At the HSE06+D3(BJ) level, a nanosheet of Bi$_2$Sb$_4$Se$_9$ (remark: doubtful: it includes the strain energy of another functional's geometry) shows a ΔE$_{mix}$ vs. isostructural 2D Bi$_2$Se$_3$ and 2D Sb$_2$Se$_3$ of -3.205 meV atom⁻¹.
At the LDA (VWN) level, an In atom occupying a Sn lattice site in A15 Nb$_3$Sn (1 in 8) shows an electronic density of states near the Fermi level (within about 0.4 eV) of 1.217 states/eV per atom.
Experiment gives Al2O3 (phase not stated) a mean surface energy of 0.905 J/m² (face). At the SevenNet-l3i5+D3(BJ) (machine-learned potential) level, the (11-20) surface of Al2O3 [R-3] (9.6 Å film) shows an E$_{surf}$ of 2.1 J/m².
At the DFT-PBEsol level, a Bi atom occupying a Si lattice site (next to 2 Mo, 5 Si and 3 W) in tungsten molybdenum silicide W$_2$MoSi$_6$ [C2/m, monoclinic] (1 in 30) shows an electronic density of states near the Fermi level (within about 0.4 eV) of 0.150 states/eV per atom.
According to PET-OMat-S (machine-learned potential), Sn3Si [P-4m2] has an elastic Debye temperature θ$_D$ of 236.8 K.
According to DFT (LDA), Sn$_2$Si$_3$C$_2$Ge$_3$(11$\bar{2}$0) surface [R3m, rhombohedral] (5.6 Å film) has a work function of 4.8 eV.
According to DFT-PBE, a neutral vacant Hf site in ordered Hf$_{0.5}$Zr$_{0.5}$O$_2$ [P$\bar{4}$2$_1$m, tetragonal] (24-atom cell, from the pure elements) (remark: doubtful: it includes the strain energy of another functional's geometry) has an E$_f$ of 17.7 eV.
According to DFT-PBEsol, P substituting for S (next to 1 Sn and 2 Zr) in a sheet of ZrSn2S6 (8.33% P) (remark: doubtful) has a work function of 6.2 eV.
According to PET-OMat-S (machine-learned potential), a neutral Si vacancy (site 6 of 14) in SnSi7 [Pm] (32-atom cell, Sn-rich) has an E$_f$ of 1.9 eV.
At the DFT-PBEsol level, a film with its surfaces parallel to the (001) planes of strontium oxide SrO (about 13 Å thick, with Co for the outermost Sr) shows a work function of 5.6 eV.
According to WC, neutral Si on the Pd site in platinum palladium silicide PtPdSi [I$\bar{4}$m2, tetragonal] (24-atom cell) has an electronic density of states near the Fermi level (within about 0.4 eV) of 0.428 states/eV per atom.
According to DFT-PBE, a N atom occupying an O lattice site (site 1 of 4) in Ruddlesden–Popper Li$_2$SrNb$_2$O$_7$ [Cmcm, orthorhombic] (1 in 14) has a net spin magnetic moment per cell of 1 μ_B and a largest single-site spin moment (m$_{max}$) of 0.712 μ_B.
Experimentally, Hf0.5Ti0.5O2 (orthorhombic, Pbcn) has an optical gap of 3.42 eV (nanostructure, nanocrystalline sputtered film, allowed indirect transition, optical transmission). According to DFT-HSE06, ordered Hf$_{0.5}$Ti$_{0.5}$O$_2$(100) surface [P2$_1$, monoclinic] (14.8 Å film) has a calculated bandgap of 3.8 eV.
At the PET-OMat-S (machine-learned potential) level, Ti4CN3 [P4/mmm] shows a bulk modulus K of 264 GPa.
According to PET-MAD-S 1.6 (machine-learned potential), Na4Ag3AuTe2Se2 [Fmm2] has a ΔH$_f$ of -0.7 eV per atom.
According to DFT-PBEsol, a Se atom occupying a Te lattice site (next to 1 Cd and 3 Mg) in magnesium cadmium zinc telluride MgCdZnTe$_3$ [P6$_3$mc, hexagonal] (1 in 18) has an energy of substitution of -0.7 eV.
At the DFT-PBEsol level, a neutral vacant N site (next to 6 Zr) in ScZr$_2$CN$_2$ [P3m1, trigonal] (24-atom cell) shows a mean radial displacement of the defect's first coordination shell (positive outward) of 0.048 Å and a maximum host-atom displacement of 0.051 Å.
According to DFT-r2SCAN, a Te atom occupying a Br lattice site in LiH$_2$OBr [Cmcm, orthorhombic] (25% Te) has a calculated maximum gap around the Fermi energy of 2.666 eV and a calculated energy gap between occupied and unoccupied states of 0.228 eV.
According to DFT-PBE, In$_2$AlSb$_2$As(100) surface [Imm2, orthorhombic] (4.4 Å film) has an electron affinity of 3.6 eV.
Measurements on bulk Si (Fd-3m) find a band gap of 1.11 eV (300 K). According to r2SCAN+rVV10, diamond cubic Si(001) surface (4.1 Å film, hydrogen-capped) has a calculated bandgap of 2.5 eV.
Experimentally, GeO2 (rutile, P42/mnm) has a band gap of 4.68 eV (10 K, optical absorption). According to DFT-PBE, beta-quartz GeO$_2$ has a calculated bandgap of 3.0 eV.
At the PET-OMat-S (machine-learned potential) level, the hafnium zirconium nitride HfZr$_2$N$_3$ [Immm, orthorhombic] (remark: without LO-TO splitting) shows an ω$_{max}$(Γ) of 486 cm⁻¹.
According to DFT-r2SCAN, a N atom occupying a C lattice site (next to 4 Si) in HfSiC$_2$ [P3m1, trigonal] (25% N) (remark: doubtful: the moment doesn't fit the electron count, so bands are partly filled on this k-mesh) has a net spin magnetic moment per cell of 0.875 μ_B and a largest single-site spin moment (m$_{max}$) of 0.170 μ_B.
According to MACE-MPA-0 (machine-learned potential), CdHgSSe [P3m1, trigonal] has an elastic constant C$_{44}$ of 11.23 GPa, a ν$_H$ of 0.364, a v$_L$ (polycrystal) of 3.128 km/s, an isotropic aggregate V$_S$ of 1.445 km/s and an elastic Debye temperature θ$_D$ of 158.4 K.
At the r2SCAN+D3(BJ) level, TaNbW$_2$SeS$_7$ [Pm, monoclinic] shows an electronic density of states near the Fermi level (within about 0.4 eV) of 0.326 states/eV per atom and a mixing energy relative to TaNbW$_2$Se$_8$ and TaNbW$_2$S$_8$ in the Pmm2 structure of -2.891 meV atom⁻¹.
At the PBE+D3 level, Cd$_3$HgS$_2$Se$_2$(010) surface [Cm, monoclinic] (6.5 Å film) shows an electron affinity of 4.2 eV.
According to DFT-PBEsol, the tantalum niobium nitride Ta$_5$NbN$_3$ [Cm, monoclinic] has an average nearest-neighbor distance around Nb (CN = 3) of 2.153 Å and an average nearest-neighbor distance around Ta (CN = 3) of 2.145 Å.
According to SevenNet-l3i5 (machine-learned potential), a neutral As-on-Ga antisite (site 4 of 5) in Ga5PAs4 [Cm] (30-atom cell, from the pure elements) has an E$_f$ of 1.2 eV.
When WSSe (P3m1) is measured, the optical gap is 1.89 eV (film, 1 layer, 4 K, reflectance contrast and photoluminescence). At the rev-vdW-DF2 level, a nanosheet of WSSe [Cm, monoclinic] (2 layers) shows a calculated bandgap of 1.4 eV.
At the DFT-r2SCAN level, ordered PbSe$_{0.8}$Te$_{0.2}$ [R$\bar{3}$m, rhombohedral] (remark: doubtful: it includes the strain energy of another functional's geometry) shows a ΔH$_f$ of -0.7 eV per atom.
At the vdW-DF level, alpha-Mg shows an electronic density of states near the Fermi level (within about 0.4 eV) of 0.381 states/eV per atom.
According to RPBE, the Co-Ag compound CoAg$_3$ [Pm$\bar{3}$m, cubic] has a calculated bandgap of 0.0 eV.